Ni5Cr in No. 65 by r²SCAN+rVV10 → net spin moment 0.83 μB per atom
TaMo2 in Cmme by GGA-PBEsol → total EPC strength λ 0.308, average distance an electron travels between collisions at 300 K 13.89 nm
AlCu2Co2 in No. 139 by PET-OMat-S (machine-learned potential) → cell volume per atom 11.5 Å^3/atom
α-tungstic oxide in No. 130 by MACE-MPA-0 (machine-learned potential) → cell volume per atom 14.4 Å^3/atom [measured: volume = 13.74 Å³/atom (diffraction)]
Ba2SrZr3O9 in P3m1 by DSH → calculated minimum vertical band gap 6.264 eV
PbBaBO3Br in No. 143, under biaxial strain of +1.2% in the (0001) plane by HSE06+BSE → binding energy E_bind of the lowest momentum-direct exciton 1.047 eV, EX (lowest bright state) 4.312 eV, index of refraction at 589 nm (excitons included) 1.997
Li2K2SSe in No. 99 by PET-MAD-S 1.6 (machine-learned potential) → shear modulus (VRH average) 16.23 GPa, Hill Young's modulus EH 40.52 GPa, elastic stiffness c11 54.65 GPa, elastic stiffness c12 10.34 GPa, elastic stiffness c13 18.50 GPa, elastic stiffness c33 38.29 GPa
Cd2Pb2S3Te in No. 8, [010] axis strained uniaxially by -0.8% by r²SCAN → cell volume per atom 26.1 Å^3/atom
AsB3O6 in No. 5 by LDA → hole effective mass (harmonic mean over directions) 2.996 m0
ZrIrCoAl in F-43m by rev-vdW-DF2 → density of states within about 0.2 eV of the Fermi energy 0.378 states/eV per atom, Fermi velocity averaged over the Fermi surface 3.700 10⁵ m/s, electron spin polarization in an energy window around EF 62.25 %, maximum atom-resolved spin moment 0.957 μB
Hg3MgS4 in No. 156, sheared by +4.5% between the [1-100] and [0001] axes by GGA-PBEsol → elastic strain energy 2.110 meV per atom, shearing stress (τ) 0.613 GPa
LiScSn2O6 in R3 by N12 → calculated energy gap 2.86 eV
Mg3Ir2RhIn3 in P-62m by PBEsol+DMFT → largest persistent d-electron local moment in the paramagnet 0.027 μB, maximum short-time (τ = 0) d-shell moment 0.978 μB, quasi-particle mass in units of the bare band mass 1.009
CaC2-type barium dioxide by GGA-PBEsol → effective mass of electrons 0.56 m0
caesium germanium bromide (CsGeBr3) in No. 62 by GGA-PBEsol → lowest ω_opt(Γ) (< 0 if imaginary) -34.12 cm⁻¹
Ag2CaS2 in No. 164 by r²SCAN → hole effective mass (harmonic mean over directions) 0.485 m0
AlGaNAs in No. 156, P = 6 GPa by HSE06 → density of states within about 0.2 eV of the Fermi energy 0.090 states/eV per atom
Ga5P3Sb2 in No. 119 by GGA-PBEsol → formation enthalpy -0.23 eV per atom
NbTaHf2C4 in No. 25 by MACE-MPA-0 (machine-learned potential) → incompressibility 316 GPa
AgTaZr in No. 129 by r²SCAN → density of states within about 0.2 eV of the Fermi energy 0.858 states/eV per atom, ħω_p (directional average) 4.693 eV, Drude ħω_p (ab-plane component) 5.074 eV, c-axis Drude plasma frequency 3.821 eV, (ρλ)_avg over directions 10.21 10⁻¹⁶ Ω m², basal-plane ρλ 8.534 10⁻¹⁶ Ω m²
Bi2Li5Rb in No. 156 by GGA-PBEsol → incompressibility 17 GPa
GaYF6 in No. 225 by LDA → formation enthalpy -3.57 eV per atom
SrP6 in Fddd by GGA-PBEsol (remark: without LO-TO splitting) → highest-frequency Γ mode without LO–TO splitting 434 cm⁻¹
YCaSe2 in No. 166 by GGA-PBEsol → cell volume per atom 23.8 Å^3/atom